DFT results

LaNiO6Br (P312), on the lattice of LaNiO6I | DFT (PBEsol) | computed bandgap energy 0.00 eV
W4CuAgGa2 (Pm, monoclinic), (001) in-plane biaxial strain of +3% | DFT (r2SCAN) | atomic volume 15.9 Å^3/atom
antifluorite Mg2C | DFT (PBEsol) | atomic volume 13.3 Å^3/atom
RuCo4NiTi2 (R-3m, rhombohedral) | PET-OMat-S (machine-learned potential) | G_Hill 41.73 GPa | E_Hill 116.0 GPa | c11 294.9 GPa | c12 130.8 GPa | c13 103.4 GPa | c33 320.1 GPa
IrSn (Cmcm, orthorhombic) | SCAN (remark: doubtful: it includes the strain energy of another functional's geometry) | relative total energy (Cmcm phase taken as zero) 0.51 meV per atom
SrTlO6Br (P312, trigonal) | hybrid DFT (HSE06) | lattice parameter a 5.392 Å | cell length c 5.193 Å
Cd5Hg3S8 (P3m1, trigonal), ordering with P3m1 symmetry, 12% of pairs unlike | Stillinger-Weber (force field) | relative energy taking the P3m1 atomic ordering with 25% unlike-species pairs as zero -0.001 meV per atom
TiVS2Se2 (P-3m1, trigonal), using the HfVS2Se2 cell parameters | DFT (LDA) | net magnetization 0.09 μ_B/atom
Sn7C2Si5 (R3m) | DFT (r2SCAN) | computed bandgap energy 0.00 eV
MgAgInSe2S (P1, triclinic), ordering with P1 symmetry, 56% of pairs unlike | DFT (r2SCAN) | energy relative to the Cm ordering -13.95 meV per atom
SiO2 (Ia-3d), -1.5% biaxial strain in the (111) plane | BKS (force field) | total energy per atom referenced to zero strain 2.475 meV per atom | mean in-plane stress σ∥ (positive = tensile) -1.376 GPa
Fe2NiPt (P4/mmm) | EAM (force field) | atomic volume 11.7 Å^3/atom
KGaBr6 (P1, triclinic), -2% uniaxial deformation along [001] | DFT (PBEsol) (remark: doubtful) | me* 1.96 mₑ
Cd2Zn3Se5 (I-4m2, tetragonal), (001) in-plane biaxial strain of +1.2% | DFT (r2SCAN) | atomic volume 25.3 Å^3/atom
C7H3F2N (P2_1/m, monoclinic), at a pressure of 6 GPa | r2SCAN+D3(BJ) | atomic volume 8.9 Å^3/atom; vs measured: C7H3F2N (P21/m) at ambient pressure: volume 11.80 Å³/atom (172 K, diffraction)
PtTe (P6_3/mmc, hexagonal) | rSCAN | DOS near EF (about ±0.2 eV) 0.525 states/eV per atom | Fermi-surface average of vF 6.717 10⁵ m/s
RhIrAl (Fmmm, orthorhombic) | DFT (PBEsol) | mass per unit volume 11.93 g/cm^3 | average nearest-neighbour interatomic distance 2.468 Å | lattice parameter a 5.245 Å | length of lattice vector b 7.193 Å | cell length c 9.504 Å | average Ir-site bond length (9 nearest neighbors) 2.695 Å
MnFe3Co2Pt4 (Pmm2, orthorhombic) | DFT (PBEsol) (remark: doubtful) | atomic volume 12.8 Å^3/atom
Y5Mo2Se12 (C2/m, monoclinic) | BEEF-vdW | DOS near EF (about ±0.4 eV) 0.375 states/eV per atom
YTiPd6 (Pmm2, orthorhombic), using the YTiAu6 cell parameters | mBEEF | DOS near EF (about ±0.2 eV) 0.521 states/eV per atom
cubic antiperovskite Ca3GeO (Pm-3m, cubic), at a pressure of 4 GPa | PBEsol+D3(BJ) | atomic volume 18.6 Å^3/atom; vs measured: Ca3GeO (Pm-3m) at ambient pressure: volume 21.14 Å³/atom (diffraction)
Mo4NiGaC2 (P-6m2, hexagonal) | SevenNet-0 (machine-learned potential) | E_f -0.12 eV per atom
TiNb2Ru4Al (R-3m), R-3m order with 100% unlike pairs | DFT (PBEsol) | atomic volume 14.6 Å^3/atom
AgFe2GaTe4 (Fmm2, orthorhombic) | DFT (r2SCAN) (remark: not the ground state) | net magnetization 0.96 μ_B/atom
C8H6O4S2W (P-1), at 1 GPa | rev-vdW-DF2 | directionally averaged hole effective mass (harmonic mean) 3.409 mₑ
Ca2SiTe4 (Cmmm, orthorhombic) | hybrid DFT (HSE06) | computed bandgap energy 0.00 eV
MnCu4S5 (I-4), -1% biaxial strain in the (001) plane | MACE-MPA-0 (machine-learned potential) | total energy per atom referenced to zero strain 0.573 meV per atom | mean in-plane stress σ∥ (positive = tensile) -0.509 GPa
K2UO4 (Cmmm, orthorhombic) | DFT (PBEsol) | lowest optical-branch frequency at the BZ center (negative for an imaginary mode) 65.53 cm-1 | orientationally averaged electronic relative permittivity εr,∞ 2.962 | n_avg (long-wavelength limit, mean over directions) 1.721
Ru3Pd3Al5Sn (Cmm2, orthorhombic) | DFT (r2SCAN) | atomic volume 14.3 Å^3/atom
HFeOSe (Pm) | DFT (PBEsol) (remark: doubtful) | spin polarization near EF -17.05 %
HfPt3Si4 (Pm, monoclinic), using the HfNi3Si4 cell parameters | DFT (PBEsol) | DOS near EF (about ±0.2 eV) 0.270 states/eV per atom
SrV2MoO8 (C2/m, monoclinic) | DFT (PBEsol) (remark: doubtful: it relaxed to a cell whose proportions differ from the given one's by over 8%) | G_Hill 26.13 GPa | E_Hill 70.03 GPa | c11 126.8 GPa | c12 75.92 GPa | c13 39.75 GPa | c33 105.5 GPa